{"compound": "MoZr2Ge2", "space_group": "P4/mbm", "method": "LDA", "density of states within about 0.4 eV of the Fermi level [states/eV per atom]": 0.382}
{"compound": "PdSnSe4", "space_group": "C2/m", "system": "sheet, 4 layers", "method": "HSE06+D3", "electron affinity [eV]": 4.94}
{"compound": "MnTe2S6", "space_group": "C2/m", "system": "neutral Te vacancy, 27-atom supercell, elemental reference states", "method": "PET-OMat-S (machine-learned potential)", "remark": "doubtful: it includes the strain energy of another functional's geometry", "formation energy [eV]": 1.73}
{"compound": "Au2Rb4O", "space_group": "C2/m", "system": "(010) surface, 10.8 Å thin film", "method": "HISS+SOC", "theoretical smallest direct gap [eV]": 1.709}
{"compound": "ScY3O6", "space_group": "R-3", "system": "Al incorporated on the Sc sublattice (site 1 of 2), on 1 of 4 sublattice sites", "method": "r²SCAN", "lattice constant a [Å]": 9.422, "lattice constant c [Å]": 10.79, "mean distance from the doped site to its 6 nearest neighbours [Å]": 1.959, "change in volume per atom [%]": -2.002}
{"compound": "Sn4SbAs2", "space_group": "I-42m", "system": "(101) surface, 10.5 Å thin film", "method": "LDA", "density of states within about 0.2 eV of the Fermi level [states/eV per atom]": 0.587}
{"compound": "ZnBa2", "system": "(110) slab, approximately 12 Å thick, with Hf on the outermost Ba sites", "method": "GGA-PBEsol", "density of states within about 0.2 eV of the Fermi level [states/eV per atom]": 1.143}
{"compound": "Sr2NiCuSb2", "space_group": "P-6m2", "method": "BEEF-vdW", "remark": "doubtful", "density of states within about 0.4 eV of the Fermi level [states/eV per atom]": 0.501}
{"compound": "Mo5WN3", "space_group": "P3m1", "system": "neutral Mo vacancy (site 1 of 5), 36-atom supercell, elemental reference states", "method": "HSE06", "remark": "doubtful: it includes the strain energy of another functional's geometry", "formation energy [eV]": 2.42}
{"compound": "MoTa5Si8", "space_group": "Amm2", "method": "r²SCAN", "formation energy [eV per atom]": -0.33}
{"compound": "Ga2In2Sc3N7", "space_group": "R3m", "method": "HSE06", "theoretical widest gap near the Fermi level [eV]": 2.867, "theoretical gap between filled and empty levels [eV]": 2.867}
{"compound": "PbInAu4Sb2", "space_group": "Fmmm", "method": "HSE06", "density of states within about 0.4 eV of the Fermi level [states/eV per atom]": 0.375}
{"compound": "Ta3RuSe8", "space_group": "Cm", "system": "Bi substituting for Se (site 3 of 4), 1 in 16", "method": "PET-OMat-S (machine-learned potential)", "remark": "doubtful: it includes the strain energy of another functional's geometry", "substitution energy [eV]": 2.19}
{"compound": "Cu2LaMg6", "space_group": "P4/mmm", "system": "Au incorporated on the Mg sublattice (site 2 of 3), on 1 of 24 sublattice sites", "method": "BLYP", "remark": "doubtful: it includes the strain energy of another functional's geometry", "substitution energy [eV]": -1.43}
{"compound": "CaTlI3", "space_group": "P21/m", "system": "sheet, 3 layers", "method": "rVV10", "electron affinity [eV]": 2.98}
{"compound": "AuFe4Zr", "space_group": "F-43m", "method": "r²SCAN", "density of states within about 0.4 eV of the Fermi level [states/eV per atom]": 0.643, "spin polarisation near the Fermi level [%]": -43.41, "largest spin moment on one atom [μB]": 2.653}
{"compound": "C49 HfSi2", "method": "r²SCAN", "density of states within about 0.4 eV of the Fermi level [states/eV per atom]": 0.253}
{"compound": "tetragonal AlPt3", "space_group": "P4/mbm", "measured": "formation enthalpy = -280 kJ/mol (quoted from the de Boer 1988 and Pretorius 1991 compilations)", "method": "HSE06", "remark": "doubtful: it includes the strain energy of another functional's geometry", "formation energy [eV per atom]": -0.86}
{"compound": "PtIr", "system": "(001) slab, approximately 8 Å thick, with Co on the outermost Ir sites", "method": "HISS", "magnetic moment [μB per atom]": 1.03}
{"compound": "SnMgSi2O6", "space_group": "R3", "system": "nanosheet, 2 layers thick", "method": "LDA", "remark": "doubtful", "ionization energy [eV]": 3.96}
{"compound": "Zn6Au3Ca2", "space_group": "P-62m", "system": "(10-10) surface, 19.8 Å thin film", "method": "GGA-PBEsol", "remark": "doubtful", "density of states within about 0.2 eV of the Fermi level [states/eV per atom]": 0.389}
{"compound": "Cu4NiCo7", "space_group": "P3m1", "method": "r²SCAN", "density of states within about 0.4 eV of the Fermi level [states/eV per atom]": 0.685, "spin polarisation near the Fermi level [%]": -41.57, "largest spin moment on one atom [μB]": 1.793}
{"compound": "Rh2Ir7La3", "space_group": "R-3m", "method": "MACE-MPA-0 (machine-learned potential)", "volume [Å³ per atom]": 18.8}
{"compound": "Pd5BiAs", "space_group": "P4/mmm", "method": "LDA", "density of states within about 0.4 eV of the Fermi level [states/eV per atom]": 0.517}